First-principles data

With DFT-PBE, we obtain for orthorhombic Ag2GeS3 (space group Cmc2_1) a volume of 23.0 Å³/atom. Experiment gives it a volume of 22.06 Å³/atom (diffraction).
Calculations on MnScO3 (space group P21/c) with r²SCAN+U+rVV10 yield a density of 4.72 g/cm³ and an energy above competing phases of 45 meV/atom. Experiment gives MnScO3 (P63cm) a density of 4350 kg/m³.
With G₀W₀@r²SCAN, we obtain for CaAl2Si2-type Cd2BaAs2 (start: r²SCAN) a least direct gap by G0W0 from r2SCAN of 1.01 eV and an excess of the least direct gap over the band gap by G0W0 from r2SCAN of 0.00 eV. Experimentally, Cd2BaAs2 (P-3m1) has a band gap of 0.73 eV (powder, photoluminescence).
With r²SCAN+U, we obtain for monoclinic TiHCl2 (space group C2/m) a largest atomic moment of 0.65 μB, a magnetisation of 0.00 T and a lead of parallel spins over the best other order of -42 meV per magnetic atom.
Calculations on hexagonal NaSiBO4 (space group P6_3) with DD-r²SCANH yield an excess of the least direct gap over the band gap by DD-r2SCANH of 0.00 eV.
Calculations on KOs2O5(OH) (space group Cc) with r²SCAN+rVV10 yield a net magnetic moment of 0.00 μB/atom.
With DD-r²SCANH with spin-orbit coupling, we obtain for BiThOF5 (space group P21/m) an excess of the least direct gap over the band gap by DD-r2SCANH of 0.01 eV.
With DFT (r2SCAN), we obtain for cubic yttrium silver telluride YAgTe2 (space group Fd-3m) a formation energy of -1.03 eV/atom.